Formula; Space group; System; Functional; Remark; Calculated least direct gap [eV]; measured
cubic barium difluoride; Fm-3m; -; DFT (PBEsol); -; 6.94; smallest direct gap = 11.0 eV (fluorite, single crystal, Γ15-Γ1 interband transition, above exciton peak, reflection spectra)
tetragonal Tl6SI4; P4/mnc; structure from r2SCAN with the rVV10 vdW correction; G0W0@HSE06; -; 2.68; band gap = 2.1 eV
rhombohedral BiI3; R-3; on the r2SCAN+rVV10 structure; B3LYP; it relaxed far from the starting structure; 3.47; smallest direct gap = 1.96 eV (single crystal, spectroscopic ellipsometry)
BaGa2Si2O8; C2/c; -; r2SCAN meta-GGA; -; 4.83; -
monoclinic Gd(NO3)(OH)2; P2_1; -; PBE0; -; 6.58; -
trigonal Sr5Nb4O15; P-3c1; -; PBE0; -; 5.26; optical gap = 4.04 eV (at an unstated temperature, from the onset of diffuse reflectance, on a powder)
orthorhombic strontium zirconium trioxide; Pnma; -; PBE0; -; 6.13; -
chalcopyrite CuAlSe2; I-42d; -; HSE06 hybrid DFT; -; 2.28; band gap = 2.6 eV
rock-salt SrO; Fm-3m; on the r2SCAN structure; CAM-B3LYP; -; 8.12; smallest direct gap = 5.79 eV (NaCl type, single crystal, 2 K, direct gap at X point)
trigonal CaZn2P2; P-3m1; using the r²SCAN-relaxed structure; G0W0@r²SCAN; -; 2.08; -
NaSc(SeO3)2; Pnma; -; SCAN; -; 4.34; optical gap = 5.5 eV (298 K, UV-vis diffuse reflectance)
orthorhombic lanthanum rhodium oxide; -; -; HSE06 hybrid DFT; -; 2.15; band gap = 1.6 eV
monoclinic CsBa2SnS4Cl; P2_1/c; -; r²SCAN0; -; 4.85; -
orthorhombic Ga2Sn2S5; Pna2_1; -; vdW-DF2; -; 1.92; -
rhombohedral indium trihydroxide (In(OH)3); R-3; using the r²SCAN-relaxed structure; HSE06 hybrid DFT; -; 4.76; In(OH)3 (cubic, Im-3): band gap = 4.99 eV (powder, UV-vis diffuse reflectance)
monoclinic calcium metavanadate (CaV2O6); C2/m; -; revPBE+D3; it relaxed far from the starting structure; 2.74; -
orthorhombic barium magnesium tetrafluoride (BaMgF4); Cmc2_1; -; DFT-LDA; -; 7.21; optical gap = 9.5 eV (absorption onset from transmission and excitation spectra)
1T-zirconium disulphide; -; structure from r2SCAN with the rVV10 vdW correction; G0W0@PBE; -; 2.54; -
monoclinic Li2In2GeSe6; Cc; structure from r2SCAN with the rVV10 vdW correction; HISS; -; 2.48; band gap = 2.3 eV
half-Heusler TiNiSn; F-43m; -; DFT (PBEsol); -; 1.22; -
monoclinic LiSrBO3; P2_1/c; using the r²SCAN-relaxed structure; TASK; -; 7.17; -
permingeatite (Cu3SbSe4); -; -; B3LYP; -; 0.43; band gap = 0.3 eV (polycrystal, Goldsmid-Sharp thermal gap from the measured Seebeck maximum)
rhombohedral manganese selenophosphate (MnPSe3); R-3; structure from r2SCAN with the rVV10 vdW correction; LC-ωPBE; -; 7.23; band gap = 2.29 eV (295 K, optical transmission)
hexagonal K3SmGa3B12S12I; P6_322; -; HSE06+D3; 4f levels left out; 3.45; optical gap = 2.35 eV (diffuse reflectance)